| compound | symmetry | case | functional | result | expt. |
|---|---|---|---|---|---|
| ScZr<sub>2</sub>Ga intermetallic | P4/mmm | - | DFT-r2SCAN | formation energy -0.3 eV/atom | - |
| Ag<sub>3</sub>AsSe<sub>3</sub>W | R3m | - | r2SCAN+rVV10 | formation energy -0.1 eV/atom | - |
| LiMgNi2Al3 | I4mm | - | DFT-r2SCAN | density 3.84 g/cm³; cohesive energy 3.73 eV/atom; states at Fermi level 0.299 per eV per atom | - |
| beryllium scandium aluminum oxide Be<sub>2</sub>Sc<sub>2</sub>Al<sub>4</sub>O<sub>11</sub> | C2/c | - | TASK | theoretical excess of the least direct gap over the band gap in TASK 0.05 eV | - |
| barium calcium molybdenum oxide Ba<sub>2</sub>CaMoO<sub>6</sub> | I4/m | neutral point defect V<sub>O</sub>, O-rich regime | DFT-r2SCAN | formation energy 4.4 eV | - |
| Heusler AlCo<sub>2</sub>Nb | - | - | DFT-r2SCAN | volume 13 Å³/atom | - |
| scandium arsenide Sc<sub>15</sub>As<sub>8</sub> | P-4m2 | - | DFT-r2SCAN | bulk modulus 89 GPa | - |
| K4Li3Tl2Ga3F18 | P-3m1 | - | DFT-r2SCAN | theoretical least direct gap 5.69 eV | - |
| Ba<sub>5</sub>O<sub>2</sub>Sb<sub>2</sub> | Pbam | - | DFT-r2SCAN | density 5.31 g/cm³; cohesive energy 4.33 eV/atom | - |
| AsBaGaNaSbSr<sub>2</sub>Te<sub>2</sub> | P2<sub>1</sub>/c | - | r2SCAN+rVV10 | volume 33 Å³/atom | - |
| calcium copper oxide CaCu<sub>2</sub>O<sub>2</sub> | I4<sub>1</sub>/amd | - | r2SCAN, averaged at 300 K, over all directions | mean hole mass 1.69 mₑ | - |
| KRhSr<sub>2</sub>ThZn<sub>3</sub> | P3m1 | - | DFT-r2SCAN | magnetic moment 0.0 μB/atom | - |
| Be8BCl3F16 | Pmm2 | - | DFT-r2SCAN | magnetic moment 0.0 μB/atom | - |
| lithium cadmium tin sulfide Li<sub>2</sub>CdSnS<sub>4</sub> | Pmn2<sub>1</sub> | - | DFT-HSE06 | theoretical band gap 3.1 eV | band gap 3.26 eV (powder, diffuse reflectance) |
| Ca3Bi2Al2O3 | R32 | - | DFT-r2SCAN | density 4.81 g/cm³; energy above competing phases 19 meV/atom; cohesive energy 4.82 eV/atom | - |
| SrErPt<sub>4</sub> intermetallic | F-43m | - | DFT-r2SCAN | volume 19 Å³/atom | - |